Calculated properties

DFT-PBE predicts that GeSnSTe (P4/mmm) (at 4 GPa) has a volume per atom of 25.1 Å³/atom.
DFT (LDA) predicts that alpha-GeTe (R3m, #160) has a volume per atom of 25.6 Å³/atom. Experiment gives GeTe (Fm-3m) a volume of 27.27 Å³/atom (diffraction).
DFT-PBEsol gives SnSi11 (P3m1) (-0.75% biaxial strain in the (0001) plane) a volume per atom of 20.8 Å³/atom.
DFT-PBE gives TiNbRu2 (P4/mmm, #123) a volume per atom of 15.4 Å³/atom.
rigid-ion Morse (force field) predicts that ZrGeO4 (Pmn21, #31) has a volume per atom of 11.1 Å³/atom. In experiments on ZrGeO4 (I41/a), the volume is 10.41 Å³/atom (diffraction).
DFT-PBEsol predicts that ZnTe (F-43m) has a volume per atom of 27.9 Å³/atom. In experiments on ZnTe (F-43m), the volume is 28.22 Å³/atom (diffraction).
DFT-r2SCAN predicts that Pb2ZrSnO6 (Pmm2, #25) (-1.5% uniaxial strain along [100]) has a volume per atom of 14.1 Å³/atom.
DFT-r2SCAN predicts that TiMoCN (R3m, #160) has a volume per atom of 10.0 Å³/atom.
MACE-MPA-0 (machine-learned potential) predicts that CoPtNi6Si4 (Pm, #6) (+1.6% uniaxial strain along [010]) has a volume per atom of 11.5 Å³/atom.
DFT-PBEsol gives Fe5Co4Pd (P4/mmm, #123) (+0.5% biaxial strain in the (001) plane) a volume per atom of 11.5 Å³/atom.
GFN1-xTB (tight binding) predicts that WMo3S8 (Pmm2, #25) (-1% biaxial strain in the (010) plane) (remark: doubtful: it relaxed to a cell whose proportions differ from the given one's by over 8%) has a volume per atom of 17.3 Å³/atom.
DFT-PBEsol predicts that Mg2GeO2S2 (Cm, #8) (+1.2% biaxial strain in the (001) plane) has a volume per atom of 15.4 Å³/atom.
CHGNet 0.3.0 (machine-learned potential) predicts that Ti (Fm-3m, #225) has a volume per atom of 17.4 Å³/atom. Experiment gives Ti (P63/mmc) a volume of 17.64 Å³/atom (diffraction).
MACE-MPA-0 (machine-learned potential) gives VMoN2 (P-6m2, #187) a volume per atom of 9.3 Å³/atom.
SevenNet-l3i5 (machine-learned potential) gives alpha-quartz SiO2 (at 4.5 GPa) a volume per atom of 12.0 Å³/atom. When SiO2 (P3121) at ambient pressure is measured, the volume is 12.56 Å³/atom (diffraction).
DFT-PBEsol gives Hf2ZrSi3N8 (P1, #1) (-1% biaxial strain in the (010) plane) a volume per atom of 11.4 Å³/atom.
DFT-r2SCAN predicts that pyrite-type GeO2 has a volume per atom of 8.6 Å³/atom. In the lab, GeO2 (P42/mnm) shows a volume of 9.20 Å³/atom (diffraction).
rSCAN gives B3 AlP (+2.4% biaxial strain in the (110) plane) a volume per atom of 21.2 Å³/atom.
Stillinger-Weber (force field) gives ZnCd5Te6 (P31m, #157) (+1% biaxial strain in the (0001) plane) a volume per atom of 33.4 Å³/atom.
DFT (LDA) gives Sc2GaAlO6 (R3, #146) a volume per atom of 9.9 Å³/atom.
DFT-PBE predicts that Sr2MgReS6 (Fm-3m, #225) has a volume per atom of 22.3 Å³/atom.
PW91 gives TiW (Pm-3m, #221) (+0.5% biaxial strain in the (001) plane) a volume per atom of 16.1 Å³/atom.
PBE+D3(BJ) predicts that HfZrBr4Cl4 (P2, #3) (+1.5% uniaxial strain along [100]) has a volume per atom of 30.3 Å³/atom.
revPBE gives rock-salt TiN (Fm-3m) (at 12 GPa) a volume per atom of 9.3 Å³/atom. Measurements on TiN (Fm-3m) at ambient pressure find a volume of 9.51 Å³/atom (diffraction).
DFT-PBEsol gives ScInGa2O6 (R3, #146) (-0.75% biaxial strain in the (0001) plane) a volume per atom of 10.8 Å³/atom.
PET-OMAD-S (machine-learned potential) gives CoNiAl2 (P4/mmm) (at 4.5 GPa) a volume per atom of 11.2 Å³/atom.
DFT-PBEsol predicts that Sn2SSe (R-3m, #166) has a volume per atom of 25.0 Å³/atom.
DFT-PBEsol gives AgIn5Te8 (C2, #5) a volume per atom of 34.2 Å³/atom.
r2SCAN+D3(BJ) predicts that InTe-II (at 4 GPa) has a volume per atom of 27.5 Å³/atom. Experimentally, InTe (Fm-3m) at ambient pressure has a volume of 29.22 Å³/atom (diffraction).
PET-OMat-S (machine-learned potential) gives Ag3Cu3SnBi (Pmm2, #25) a volume per atom of 18.1 Å³/atom.
DFT-PBE gives Ti2NBr (P-6m2) (-1% biaxial strain in the (0001) plane) a volume per atom of 13.6 Å³/atom.
DFT-PBEsol predicts that Sr2HfSnO6 (P4/m, #83) has a volume per atom of 13.4 Å³/atom.